cubic calcium fluoride (Fm-3m), +3% biaxial strain in the (110) plane / HSE03 / theoretical band gap: 8.80 eV [expt.: unstrained CaF2 (Fm-3m): band gap 12.0 eV (approximate value)]
monoclinic Ga2In2Au7 (C2/m), -1% biaxial strain in the (001) plane / DFT (PBEsol) / maximum first-shell bond length around gallium: 2.716 Å / lattice strain perpendicular to the (001) planes: 1.573 %
CuIn2AsSe2 (I-4m2) / PBEsol0 / theoretical minimum direct band gap: 1.087 eV
monoclinic Al6NiCoPt2 (Pm), +3% biaxial strain in the (001) plane / r2SCAN meta-GGA / DOS within ~0.2 eV of EF: 0.306 states/eV per atom / strain energy: 23.27 meV per atom / direction-averaged in-plane stress σip (positive for tension): 8.147 GPa
CoPd3 (P4/nmm), on the lattice of CoNi3 / optB88-vdW / theoretical band gap: 0.00 eV
La2Sb (I4/mmm), +3.6% biaxial strain in the (001) plane, other dimensions held / DFT (PBEsol) / theoretical band gap: 0.00 eV [expt.: unstrained La2Sb (I4/mmm): band gap 0 eV (a metal, no gap)]
LaLiTiO4 (P4/nmm), at 9 GPa / PET-OMAD-S (machine-learned potential) / volume: 11.8 Å³/atom [expt.: LaLiTiO4 (P4/nmm) at ambient pressure: volume 12.28 Å³/atom (diffraction)]
tetragonal Rh6TiHf (P4/mmm) / DFT-LDA / DOS within ~0.2 eV of EF: 0.941 states/eV per atom